WMoO₄ (No. 8)
functional: DFT-HSE06
calculated minimum vertical band gap: 2.201 eV

MnSn₂ (No. 140), (101) surface plane, 6.2 Å thin film
functional: DFT-r2SCAN
DOS near E_F (about ±0.2 eV): 0.585 states/eV per atom
spin polarization near E_F: -21.55 %
highest spin moment of any atom: 3.454 μB

ZrSn₃Se₈ (No. 164), 2D sheet, 1-layer-thick film
functional: DFT (LDA)
VBM depth below vacuum: 6.1 eV

LuH₃O₃ (No. 173)
functional: PW91
calculated max. energy gap near E_F: 4.288 eV
calculated energy of the lowest unoccupied state relative to the highest occupied state: 4.288 eV

FePd (R-3m)
functional: DFT-PBEsol
net magnetization: 1.6 μ_B/atom
expt.: Fe0.5Pd0.5 (alloy, Fm-3m): saturation moment per atom 1.586 μB

InGaNSb (No. 160)
functional: DFT-PBEsol
DOS near E_F (about ±0.2 eV): 0.214 states/eV per atom

In₂Ga₂SSe₃ (No. 156)
functional: PBE+D3(BJ)
a: 3.860 Å
c: 16.15 Å

TiPBr (No. 156)
functional: PET-OMat-S+D3(BJ) (machine-learned potential)
average volume per atom: 21 Å³/atom

rock-salt AgCl (Fm-3m), (001) surface, 14.0 Å film
functional: DFT-PBEsol
VBM depth below vacuum: 5.6 eV
expt.: AgCl (Fm-3m): ionisation energy 6 eV (photoemission threshold)

PtPdGeSi (No. 26)
functional: r2SCAN+SOC
DOS near E_F (about ±0.4 eV): 0.269 states/eV per atom

SrCaTiSnO₆ (No. 47)
functional: BLYP
enthalpy of formation: -2.7 eV per atom

TiHfCN (R3m)
functional: DFT-PBEsol
a: 3.125 Å
c: 15.26 Å

Cs2CuF6 (Fm-3m)
functional: PBE+U
highest spin moment of any atom: 0.799 μB

Hg₂Mg₃S₄Se (No. 160), (112̄0) surface plane, 4.1 Å thin film
functional: DFT-HSE06
conduction band minimum below the vacuum level: 3.4 eV

ScAgGe (P-62m)
functional: DFT-PBEsol
DOS near E_F (about ±0.4 eV): 0.246 states/eV per atom

Pb2Ge6S3Se5, sheet
functional: DFT-PBEsol
conduction band minimum below the vacuum level: 3.9 eV

GeHfO₄ (No. 11), (010) surface plane, 5.8 Å thin film
functional: DFT-PBE
conduction band minimum below the vacuum level: 3.0 eV

β-NiAs₂, (010) surface plane, 11.5 Å thin film
functional: DFT-r2SCAN
work function φ: 5.0 eV

Y₂TaNbO₈ (No. 5), neutral oxygen vacancy (VO) (site 4 of 4), 24-site supercell, all Δμ = 0 relative to the elemental phases
functional: DFT-r2SCAN
energy of formation: 6.7 eV

CdZnSe₂ (No. 160)
functional: Stillinger-Weber (force field)
average volume per atom: 25 Å³/atom

LiNiO₂ (No. 12), (100) surface plane, 4.7 Å thin film
functional: DFT-PBEsol
γ_surf: 0.9 J/m^2

CsGeBr₂I (No. 6), neutral bromine on the iodine site (BrI), 30-site supercell, all Δμ = 0 relative to the elemental phases
functional: PET-OMat-S+D3(BJ) (machine-learned potential)
energy of formation: -0.4 eV

Pb₅S₃Se₂ (No. 71), (010) surface plane, 12.2 Å thin film
functional: DFT-PBEsol
conduction band minimum below the vacuum level: 3.4 eV

ZnGePAs (No. 160), neutral zinc vacancy (VZn), 28 atoms/cell
functional: revPBE+D3(BJ)
DOS near E_F (about ±0.4 eV): 0.197 states/eV per atom

InAlN2 (P3m1)
functional: DFT-PBE
enthalpy of formation: -0.5 eV per atom

Mg₂SSe (No. 166), (112̄0) surface plane, 5.6 Å thin film
functional: HSE06@PBE
VBM depth below vacuum: 5.2 eV

Co₂Ni₂Cu (No. 166), (101̄1) surface plane, 8.5 Å thin film
functional: DFT (LDA)
work function φ: 4.8 eV

InGaPAs (No. 160), (112̄0) surface plane, 6.2 Å thin film
functional: DFT-PBE
VBM depth below vacuum: 5.1 eV

Mg₂LaTaO₆ (No. 148), (112̄0) surface plane, 8.4 Å thin film
functional: RPBE
conduction band minimum below the vacuum level: 1.7 eV

CdHgS₂ (No. 31)
functional: RPBE
calculated minimum vertical band gap: 0.478 eV

B1 PbSe, (110) surface plane, 8.8 Å thin film
functional: WC
conduction band minimum below the vacuum level: 3.5 eV
expt.: PbSe (Fm-3m): electron affinity 4.2 eV

KAlGeO₄ (No. 159), aluminum-site silicon (SiAl), Si doping level: 25%
functional: PBEsol+D3(BJ)
remark: doubtful: the moment doesn't fit the electron count, so bands are partly filled on this k-mesh
total magnetization of the cell: 0.875 μB
highest spin moment of any atom: 0.164 μB